* Ir4Pd2InGa5 (I4/mmm): PBEsol density of states within about 0.4 eV of the Fermi level 0.285 states/eV per atom, shear modulus (Hill average) 58.87 GPa, Young's modulus (Hill average) 160.9 GPa, highest zone-centre vibration of the computed cell 225.2 cm⁻¹, energy of mixing from Ir2PdGa3 and Ir2PdIn3 in the P4/mmm structure 29.91 meV/atom, Poisson's ratio (Hill average) 0.366
* rhombohedral MgZnTiSnO6 (R3): r2SCAN+D3(BJ) volume 10.7 Å³/atom
* orthorhombic Ta4WMoPt2 (Amm2): AM05 density of states within about 0.2 eV of the Fermi level 0.749 states/eV per atom
* cubic Co3Al (Fm-3m): HSE06 (remark: without LO-TO splitting) top optical phonon 349 cm-1
* K2AuSb (Cmcm): PBEsol+D3(BJ) volume 29.9 Å³/atom
* hexagonal NaScCdH6 (P-6): PBEsol (remark: without LO-TO splitting) top optical phonon 1345 cm-1
* trigonal SrCaCu2As2 (P-3m1): PET-OMat-S (machine-learned potential) bulk modulus 61 GPa
* orthorhombic Ti2BC (Amm2): BLYP (remark: doubtful: it includes the strain energy of another functional's geometry) energy of mixing from TiB and TiC in the Cmcm structure 189.6 meV/atom
* tetragonal Ga2AlP2N (I-4m2): GW (G0W0@r2SCAN) calculated band gap 1.67 eV
* monoclinic Zn3PI3 (Pm), -3.6% uniaxial deformation along [100]: LDA energy relative to the unstrained cell 8.191 meV/atom, uniaxial stress, positive in tension -2.626 GPa
* tetragonal RhPd3 (I4/mmm): r2SCAN volume 14.8 Å³/atom
* hexagonal tantalum disilicide: optB88-vdW density of states within about 0.2 eV of the Fermi level 0.361 states/eV per atom
* hexagonal Hf6NiGa2 (P-62m): BEEF-vdW energy of formation -0.37 eV/atom
* cubic Rb3RhH6 (Fm-3m), -2.4% strain along [110], no Poisson relaxation: r2SCAN energy relative to the unstrained cell 1.404 meV/atom, uniaxial stress, positive in tension -1.172 GPa
* tetragonal IrAuSn4 (P4/mmm): r2SCAN phonon-limited resistivity at 300 K 20.1 μΩ cm
* CsGaGeBrCl5 (P1): PBEsol (remark: without LO-TO splitting) top optical phonon 285 cm-1
* tetragonal Mn4Pd4Ge (I4/mmm): r2SCAN+rVV10 (remark: not the ground state) energy of formation -0.36 eV/atom
* TiFe4S4 (I4/m): PBEsol+DMFT largest lasting moment of a d shell in the paramagnet 2.456 μB, largest instantaneous moment of a d shell 2.723 μB
* monoclinic Sn3Ge3SeS3Te2 (Cm): PET-OMAD-S (machine-learned potential) energy of formation -0.28 eV/atom
* tetragonal NiGaGe (P4/nmm): SG4 lowest optical phonon at the zone centre (negative if imaginary) 95.24 cm⁻¹
* NiAl (Pmmn): PBEsol volume 12.2 Å³/atom; vs measured: NiAl (Pm-3m): volume = 11.96 Å³/atom (diffraction)
* rhombohedral TiTaW2Mo4 (R-3m): r2SCAN+rVV10 density of states within about 0.2 eV of the Fermi level 0.575 states/eV per atom
* tetragonal BaPbF4 (P4/mmm): r2SCAN volume 18.7 Å³/atom
* tetragonal TiMn2 (I4/mmm): HSE06 calculated band gap 0.00 eV